DFT results

Compound  Space group  Case  Method  Remark  Result  expt.
AtPoRh  C2/m  sheet, 3-layer  HSE06+D3(BJ)  -  IP 4.63 eV  -
NbO4Y  P2/c  -  hybrid DFT (HSE06)  -  calculated direct band gap 5.428 eV  NbO4Y (monoclinic fergusonite, C2/c): band gap = 4.55 eV (powder, UV-vis diffuse reflectance)
zinc blende GaN  F-43m  Ag-on-Ga substitution, 1 out of 16  r2SCAN+D3(BJ)  -  substitutional energy 6.09 eV  -
CsIn2KO2  P1  -  DFT-PBEsol  -  calculated band gap 0.70 eV  -
Ge3HfPRh6  P-6m2  -  DFT (r2SCAN)  -  average DOS within approximately ±0.4 eV of the Fermi level 0.445 states/eV per atom  -
SmRh3C  R-3m  Hf substituting for Sm, 1 in 7  DFT-PBEsol  -  cell parameter a 5.854 Å; unit cell dimension c 7.164 Å; average distance from the dopant site to its 12 nearest neighbors 2.829 Å; volume change per atom -0.800 %  -
B2CoFeLa  I-4m2  -  MACE-MPA-0 (machine-learned potential)  -  lowest zone-center optical phonon frequency (negative if imaginary) 110.1 cm-1  -
IrNiO4  -  (001) film, roughly 10 angstroms thick, using the ordered phase's crystallographic axes  MS1  -  magnetic moment per atom 0.14 μB per atom  -
Pb5Se4Te  I4/mmm  (1 1 0) surface plane, 12.4-Å-thick slab  DFT-PBEsol  -  γ_surf 0.16 J/m^2  -
Cd3Hg3SeTe5  P3m1  neutral interstitial Se, 36-atom simulation cell  AM05  -  calculated width of the largest electronic gap close to EF 0.373 eV; calculated energy of the lowest unoccupied state relative to the highest occupied state 0.373 eV  -
In2Sc3Se6  C2/m  (0 1 0) surface plane, 11.5-Å-thick slab  DFT (r2SCAN)  -  WF 5.07 eV  -
Ge3O8Sn  P2/m  Se-on-O substitution (site 3 of 4), 1 out of 32  DFT-PBEsol  -  substitutional energy 5.61 eV  -
WC-type HfS  -  Cl-on-S substitution, 1 out of 18  MGGAC  -  average DOS within approximately ±0.4 eV of the Fermi level 0.249 states/eV per atom  -
MgS2Zn  Pmc21  Ga-on-Zn substitution, 1 out of 8  DFT-PBEsol  -  total spin magnetic moment of the cell 0.922 μ_B; largest on-site spin moment 0.254 μ_B  -
Fe3PdPt2  P4/mmm  (1 1 0) surface plane, 7.6-Å-thick slab  HISS  -  magnetic moment per atom 1.85 μB per atom  -
Ba6S8Zr  Fm-3m  neutral missing S atom (6-fold site), 30-atom supercell, referenced to the pure elements  DFT-PBEsol  -  ΔEf 4.76 eV  -
BaCu2HfSe4  I222  -  MACE-MPA-0 (machine-learned potential)  -  volume 27.8 Å³/atom  -
Pd5Sn  -  (110) film, slab thickness ca. 9 Å, Miller indices {111} in the underlying cubic lattice, Ni substitution at the outermost Pd positions  HSEsol  -  calculated band gap 0.00 eV  -
chalcopyrite As2SiZn  -  -  hybrid DFT (HSE06)  -  volume 21.6 Å³/atom  -
Sr2Ca2FePtO8  Amm2  -  r2SCAN-L  -  average DOS within approximately ±0.4 eV of the Fermi level 0.204 states/eV per atom; electron spin polarization in an energy window around EF -1.25 %; largest on-site spin moment 3.044 μ_B  -
BiSeSn  P3m1  sheet, 2-layer  r2SCAN+rVV10  -  cleavage energy 0.88 J/m^2  -
ZrSnSe4  P21/m  -  PET-OMAD-S+D3(BJ) (machine-learned potential)  -  volume 23.4 Å³/atom  -
Cu2MnO5  C2/m  neutral antisite Mn on the Cu sublattice (4-fold site), 32-atom simulation cell  vdW-DF2  -  average DOS within approximately ±0.4 eV of the Fermi level 0.476 states/eV per atom; electron spin polarization in an energy window around EF 34.31 %; total spin magnetic moment of the cell 3.566 μ_B; largest on-site spin moment 2.646 μ_B  -
As5BGa2In2  Cm  neutral antisite In on the As sublattice (site 1 of 5), 50-atom simulation cell  DFT (r2SCAN)  -  mean radial displacement of the defect's first coordination shell (positive outward) 0.151 Å; maximum host-atom displacement 0.286 Å  -
TaZn3  P4/mmm  Cu substituting for Zn (next to 4 Ta and 8 Zn), 1 in 24  DFT (r2SCAN)  -  average DOS within approximately ±0.4 eV of the Fermi level 0.233 states/eV per atom  -
AgAuBInSe4  I-4  -  DFT (r2SCAN)  -  volume 23.3 Å³/atom  -
SnPbHgO2Cl2  Cm  -  DD-r2SCANH  -  calculated band gap 3.33 eV  -
ScInGa2N4  C2/m  neutral N vacancy (next to 3 Ga, 1 In and 2 Sc), 32-atom cell, from the pure elements  hybrid DFT (HSE06)  doubtful: it includes the strain energy of another functional's geometry  ΔEf 3.13 eV  -
Nb2PdS6  C2/m  -  PET-MAD-S 1.6 (machine-learned potential)  doubtful: it includes the strain energy of another functional's geometry  E_f -0.99 eV per atom  -
Nb2Ti3C5  R-3m  neutral Ti vacancy (site 1 of 2), 40-atom cell  hybrid DFT (HSE06)  doubtful: the cell's symmetry or starting geometry may have kept it from a lower structure  average DOS within approximately ±0.4 eV of the Fermi level 0.205 states/eV per atom  -
Ag3K2RbSb2  R-3m  neutral missing Rb atom, 32-atom supercell, referenced to the pure elements  r2SCAN+D3(BJ)  doubtful: it includes the strain energy of another functional's geometry  ΔEf 2.53 eV  -
Br6Mn2Pb  -  I-on-Br substitution (next to 3 Mn) in a sheet, 1 out of 18  HSE03  -  EA 3.23 eV  -